- trigonal Ga2Mg2Te2Se3 [P-3m1]: rev-vdW-DF2 bulk modulus 33 GPa
- orthorhombic Ni3Pt3Co [Imm2]: PBEsol density of states within about 0.2 eV of the Fermi level 1.236 states/eV per atom, spin polarisation near the Fermi level -57.43 %, largest spin moment on one atom 1.921 μB
- tetragonal ZnTe [P42/mnm], +1.5% shear strain between [110] and [001]: PBEsol onset of strong absorption (10 per μm) 2.573 eV, reflectance at 589 nm 29.68 %, refractive index at 589 nm 3.375, extinction coefficient at 589 nm 0.240, refractive index at 193 nm 1.234, extinction coefficient at 193 nm 2.359 [experimental value: unstrained ZnTe (cubic, point group -43m, F-43m): refractive index = 2.93 (single crystal, at 690 nm)]
- tetragonal Y4CGa2 [I4/mmm]: r2SCAN lattice constant a 4.885 Å, lattice constant c 14.13 Å, density 4.995 g/cm³, mean distance to the nearest neighbour 2.568 Å
- orthorhombic Cu2SrO3 [Pmmn]: PBEsol calculated band gap 0.00 eV
- Ba3SrSn2O8 [Amm2]: rigid-ion Morse (force field) volume 16.0 Å³ per atom
- cubic BiHgBaNa [F-43m]: PBEsol calculated smallest direct gap 0.718 eV
- rhombohedral ScHI2 [R3m], +1.5% shear strain between [1-100] and [0001]: optB88-vdW (remark: doubtful) mean electron mass 1.10 electron masses
- orthorhombic Be2PN3 [Cmc21]: PET-OMat-S (machine-learned potential) (remark: without LO-TO splitting) top optical phonon 992 cm⁻¹
- rhombohedral MgSiCl6 [R-3]: r²SCAN-L energy of formation -1.37 eV per atom
- hexagonal GaV3 [P63/mmc]: MACE-MPA-0 (machine-learned potential) (remark: without LO-TO splitting) top optical phonon 165 cm⁻¹
- perovskite TiCdO3 [Pnma], +1.6% uniaxial strain along [001], other dimensions held: M08-SO calculated band gap 6.86 eV [experimental value: unstrained TiCdO3 (Pnma): band gap = 2.8 eV (powder, diffuse reflectance)]